r²SCAN run on La4Cu3IrO12 (P-1) finished: largest local moment = 0.77 Bohr magnetons, μ0M = 0.10 T, Fermi-level spin polarization magnitude = 23 %
r²SCAN run on Zr2CoAl3 (P6_3/mmc, #194) finished: largest local moment = 1.24 Bohr magnetons, μ0M = 0.30 T, Fermi-level spin polarization magnitude = 7 %, energy gain of the FM state over the most stable alternative spin configuration = 37 meV per magnetic atom
r2SCAN+U run on RbCo(SO4)2 (P-1, #2) finished: calculated density = 3.32 g/cm3, energy relative to the most stable decomposition products = 5 meV/atom
r2SCAN+rVV10 run on FeAl4(PO4)5 (P-1) finished: volume per atom = 14 A^3/atom
the learned potential PET-MAD, at its own relaxed structure and not DFT's run on Li3LaGe2 (Amm2, #38) finished: mean atomic volume of the MLFF-optimized structure = 20.77 A^3/atom, E_f (MLIP energies, MLIP-relaxed geometries) = -0.476 eV/atom, MLIP energy above competing phases (MLIP-relaxed structures) = 147 meV/atom
PBE run on CaIr2O6 (P-31m) finished: volume per atom = 13 A^3/atom
PBEsol run on Na10Ba2O7 (Cm, #8) finished: volume per atom = 16 A^3/atom
r2SCAN+U run on K2NiPdF6 (I4/m, #87) finished: formation energy = -2.4 eV/atom
r2SCAN+rVV10 run on LiFe2VS4 (P-42m, #111) finished: volume per atom = 19 A^3/atom
PBE run on Rb5GaSe4 (P2_1/m, #11) finished: formation energy = -1.0 eV/atom
r²SCAN run on Be2MnO3 (Cc, #9) finished: magnetic moment per atom = 0.0 μ_B/atom
PBE run on TiVN2 (R-3m, #166) finished: magnetic moment per atom = 0.0 μ_B/atom
DD-RSH-CAM with spin-orbit coupling run on BeGa2S4 (I-42m) finished: theoretical band gap = 4.0 eV
r2SCAN+U run on Li4Co7O14 (C2/m, #12) finished: calculated density = 4.85 g/cm3, energy relative to the most stable decomposition products = 41 meV/atom
r2SCAN+U+rVV10 run on MoCl3 (P-31c, #163) finished: magnetic moment per atom = 0.0 μ_B/atom
r²SCAN run on BeB2N2 (R-3m, #166) finished: calculated density = 3.19 g/cm3, E_coh per atom = 5.77 eV/atom
r2SCAN+U run on TaF5 (I4/m) finished: magnetic moment per atom = 0.0 μ_B/atom
PBEsol run on SrAg2O4 (I4_1/a, #88) finished: volume per atom = 14 A^3/atom
r2SCAN+rVV10 run on MnO(OH) (Pmn2_1, #31) finished: calculated density = 4.26 g/cm3, energy relative to the most stable decomposition products = 22 meV/atom, E_coh per atom = 4.61 eV/atom; vs experiment: MnO(OH) (phase not stated): density 4.3 g/cm³
HSE06 run on BC (C2/m, #12) finished: volume per atom = 8 A^3/atom
HSE06 run on Cs2SnAs2 (Ibam, #72) finished: theoretical Eg (direct) = 2.00 eV
r2SCAN+U+rVV10 fit to orders, Monte Carlo run on CsCoCl3 (Pm-3m) finished: Néel temperature from energy mapping = 176 K; vs experiment: CsCoCl3 (P63/mmc): Néel temperature 21.5 K (upper of two successive magnetic transitions (TN1))
r²SCAN run on CaTiN2 (P4/nmm, #129) finished: r2SCAN electronic dielectric constant = 7.35
HSE06 run on Bi2MnTe4 (R-3m) finished: theoretical Eg (direct) = 1.37 eV; vs experiment: band gap 0.17 eV (single crystal, 30 K, infrared interband onset)